Simulation summary

When Ti4TaC5 (I4/m) (at 10 GPa) is calculated with DFT-LDA, the volume is 9.6 Å³ per atom.

We ran r2SCAN-L on Sc2CS (R-3m) and found that its volume is 15.2 Å³ per atom.

We ran r2SCAN+D3(BJ) on Ta2GaSe2 (R-3m) (biaxial ε∥ = -1.5%, (0001) plane) and found that its volume is 19.2 Å³ per atom.

We ran EAM (force field) on PdAu (R-3m) (biaxial ε∥ = -3%, (11-20) plane) and found that its volume is 15.6 Å³ per atom.

We ran EAM (force field) on TaWCo9Cu (R3m) and found that its volume is 12.0 Å³ per atom.

We ran optPBE-vdW on Ba2Pd4AuBi3 (P-4m2) and found that its volume is 26.4 Å³ per atom.

When YFeGa (P4/nmm) (biaxial ε∥ = -1%, (110) plane) is calculated with DFT (PBEsol), the volume is 18.0 Å³ per atom.

When ScCr4C4 (I4/m) is calculated with PET-OMat-S (machine-learned potential), the volume is 10.3 Å³ per atom.

When Y3AuZn2Al3 (P-62m) is calculated with DFT (r2SCAN), the volume is 20.3 Å³ per atom.

We ran DFT (r2SCAN) on Zr8Pt4Zn3Hg (Immm) (+3% biaxial strain in the (001) plane) and found that its volume is 19.2 Å³ per atom.

We ran PET-OMAD-S (machine-learned potential) on ordered Cd0.75Hg0.25S (Amm2) (biaxial ε∥ = -1.5%, (010) plane) and found that its volume is 25.9 Å³ per atom.

When MgVO3 (Cmcm) (+0.8% biaxial strain in the (100) plane) is calculated with hybrid DFT (HSE06), the volume is 14.0 Å³ per atom. When unstrained MgVO3 (Cmmm) is measured, the volume is 13.88 Å³/atom (diffraction).

When La3RhCd3Sn2 (P-62m) is calculated with DFT (PBEsol), the volume is 25.2 Å³ per atom.

We ran MACE-MPA-0 (machine-learned potential) on TiCr2NbO8 (C222) (at 4.5 GPa) and found that its volume is 11.7 Å³ per atom.

When MgNa2SnSe4 (I-4) is calculated with hybrid DFT (HSE06), the volume is 30.0 Å³ per atom.

We ran DFT (r2SCAN) on cubic potassium hexafluoroaluminate (biaxial ε∥ = +1%, (001) plane) and found that its volume is 15.8 Å³ per atom.